Calculated properties

Within r²SCANh, Bi7 Ga16 Nb1 S32 (I4) is found to have a volume of 24.6 Å³/atom. ordered Mg<sub>0.2</sub>Hg<sub>0.8</sub>S (I-4m2) was studied in r²SCAN+rVV10, where its volume equals 24.9 Å³/atom. B2 Ir5 Sc2 Ti1 (P4/mbm) was studied in r2SCAN meta-GGA, where its volume equals 13.6 Å³/atom. Ag2 Ge1 Hg1 S2 Se2 (C2) was studied in HSE06 hybrid DFT, where its volume equals 24.9 Å³/atom. Within r2SCAN meta-GGA, As2 Cu4 Sr1 (R-3m) is found to have a volume of 16.8 Å³/atom. When it is measured, the volume is 17.08 Å³/atom (diffraction). thallium molybdate (C2) was studied in r2SCAN meta-GGA, where its volume equals 19.5 Å³/atom. Experimentally, Tl2MoO4 (P-3m1) has a volume of 19.68 Å³/atom (350 K, diffraction). Au1 La1 Si3 Sr1 (Fmmm) was studied in r2SCAN meta-GGA, where its volume equals 22.9 Å³/atom. Ce4Pd3Sb8 (P-4m2) was studied in r2SCAN meta-GGA, where its volume equals 26.1 Å³/atom. Within r²SCAN+rVV10, Bi4 Cs1 Se7 (C2/m) is found to have a volume of 33.5 Å³/atom. Cu1 Mn1 S4 Zr1 (Imma) was studied in r2SCAN meta-GGA, where its volume equals 19.2 Å³/atom. C1 Os2 Si1 Th1 (Cmcm) was studied in r²SCAN+rVV10, where its volume equals 15.8 Å³/atom. Within r2SCAN meta-GGA, Nb1 Sn1 (P2<sub>1</sub>3) is found to have a volume of 20.2 Å³/atom. La3 N2 Sb1 (P-3m1) was studied in r2SCAN meta-GGA, where its volume equals 22.8 Å³/atom. Cd1 K1 Na1 O2 (C2/m) was studied in r2SCAN meta-GGA, where its volume equals 17.0 Å³/atom. Within r2SCAN meta-GGA, Ir1 O6 Pb2 (Pbcn) is found to have a volume of 13.2 Å³/atom. Ag1 Ca1 (Cmcm) was studied in r2SCAN meta-GGA, where its volume equals 26.8 Å³/atom. When it is measured, the volume is 27.22 Å³/atom (diffraction). Within r²SCAN+U, Ca15 Cu16 O32 Zn1 (C2/m) is found to have a volume of 11.6 Å³/atom. Within HSE06 hybrid DFT, potassium tetraperoxoniobate (I-42m) is found to have a volume of 15.6 Å³/atom. W2N3 (Cm) was studied in r2SCAN meta-GGA, where its volume equals 10.9 Å³/atom. Within r2SCAN meta-GGA, As3 In5 Se3 (Pmm2) is found to have a volume of 29.7 Å³/atom. Within HSE06 hybrid DFT, Ir1 O9 P3 (P-1) is found to have a volume of 14.4 Å³/atom. Within r²SCAN+rVV10, Na3 Sb3 Zn1 (C2/m) is found to have a volume of 26.9 Å³/atom. Within r2SCAN meta-GGA, Co5 Hf1 Sc4 (P4/mmm) is found to have a volume of 15.6 Å³/atom. Gd1 I1 O4 Sb2 (P4/mmm) was studied in r2SCAN meta-GGA, where its volume equals 17.6 Å³/atom. Cu2 Hg1 Se1 Si1 Te3 (Cm) was studied in r²SCAN+rVV10, where its volume equals 26.2 Å³/atom. tetradymite (Bi<sub>2</sub>Te<sub>2</sub>S) (R-3m) was studied in vdW-DF-cx, where its volume equals 31.0 Å³/atom. Experimentally, it has a volume of 32.29 Å³/atom (diffraction). full-Heusler MgPd<sub>2</sub>Sb was studied in r2SCAN meta-GGA, where its volume equals 17.1 Å³/atom. Within r²SCANh, Ag16GeSi7S24 (P1) is found to have a volume of 21.6 Å³/atom. Within r²SCAN+U, Co1 Cu7 Lu24 O48 (P-1) is found to have a volume of 12.2 Å³/atom. Fe4 K2 O7 (P-31m) was studied in r²SCAN+U, where its volume equals 12.4 Å³/atom. Within r2SCAN meta-GGA, Eu1 Pm2 (I4/mmm) is found to have a volume of 36.6 Å³/atom. Within r2SCAN meta-GGA, Cu1 Ge1 Li2 (F-43m) is found to have a volume of 12.9 Å³/atom.